Computed values

formula, space group, case, functional, cell volume per atom [A^3/atom], measured
Gd2BiO2, I4/mmm, +1% biaxial strain in the (001) plane, HSE06 hybrid DFT, 21.2, -
MgSb2O6, "C2/m, #12", -, rMS-RPBEl, 12.9, MgSb2O6 (P42/mnm): volume 10.97 Å³/atom (diffraction)
Cr-Ni compound CrNi4, "I4/m, #87", -, r2SCAN+rVV10, 10.4, -
NbS2 (niobium sulfide), "R-3m, #166", -, BEEF-vdW, 21.3, -
KNaAg2C4N4, "P2/m, #10", at 4 GPa, PBE0, 16.5, -
C15 CaRh2, -, -, HSE06 hybrid DFT, 17.5, -
half-Heusler ZrRhBi, -, -, GGA-PBEsol, 21.4, -
Ca3S2Se, "P-3m1, #164", -1.2% biaxial strain in the (10-10) plane, GGA-PBEsol, 23.0, -
Ca2Ge2PAs3, "C2, #5", -, B3PW91, 25.4, -
Ba2P, Fm-3m, -, TM, 36.7, -
Cd5PbSe6 (cadmium lead selenide), "C2/m, #12", -, GGA-PBEsol, 23.2, -
In2Al3N5 (indium aluminum nitride), "R3m, #160", +1% biaxial strain in the (0001) plane, GGA-PBEsol, 12.6, -
AlBN2, "P3m1, #156", -, r2SCAN meta-GGA, 8.2, -
WAl, Cmcm, -, r2SCAN meta-GGA, 15.1, -
KMgSb (potassium magnesium antimonide), "P6_3/mmc, #194", -, PET-OMat-S (machine-learned potential), 35.8, KMgSb (P4/nmm): volume 31.65 Å³/atom (diffraction)
LiYSe2, R3m, -, SG4, 23.2, -